First-principles data

Calculations on YNbO₄ (P4̄m2) with GW (G₀W₀@PBE) yield a calculated band gap of 2.9 eV. In the lab, YNbO4 (C2/c) shows a band gap of 4.1 eV (powder, absorption edge and luminescence excitation).
With Stillinger-Weber (force field), we obtain for a two-dimensional crystal of WMoS₄ (both in-plane lattice constants changed by +1.5%) an energy relative to the unstrained cell of 5.536 meV/atom and a mean in-plane stress, positive in tension of 2.019 N/m.
With DFT (PBE), we obtain for CaPb₂TeO₆ (Fm3̄m) (remark: without LO-TO splitting) a highest zone-center phonon of 749 cm-1.
With DFT-LDA, we obtain for 2H-SiC (P6₃mc) a shear modulus (Hill average) of 189.6 GPa, a Young's modulus (Hill average) of 446.8 GPa, an elastic constant C11 of 520.4 GPa, an elastic constant C12 of 116.6 GPa and an elastic constant C13 of 61.18 GPa. Experimentally, SiC (phase not stated) has a shear modulus of 186 GPa. Experimentally, SiC (α (6H), P63mc) has a Young's modulus of 450 GPa.